Simulation summary

LiO in P-6m2, pressure: 4 GPa by PBEsol (remark: without LO-TO splitting) -> highest zone-center phonon frequency 849 cm⁻¹ [experimental value: LiO (P63/mmc) at ambient pressure: highest zone-centre phonon 790 cm⁻¹ (powder, Raman)]
ordered SnS0.75Se0.25 in C2/m by HSE06 -> volume 25 Å³ per atom
RhLiF4 in Cmmm by rVV10 -> bulk modulus 64 GPa
TiTe in Pnma by MACE-MPA-0 (machine-learned potential) -> formation energy -0.7 eV per atom
ordered Zn0.75Hg0.25S0.75Se0.25 in Amm2 by r2SCAN+SOC -> computed band gap 1.4 eV
CdRuBa2O6 in C2/m by SevenNet-l3i5 (machine-learned potential) -> volume 15 Å³ per atom
SnHf2Mg in P4/mmm by optB86b-vdW -> volume 21 Å³ per atom
ordered In0.25Al0.75P0.75Sb0.25 in P3m1 by r²SCAN (remark: without LO-TO splitting) -> highest zone-center phonon frequency 451 cm⁻¹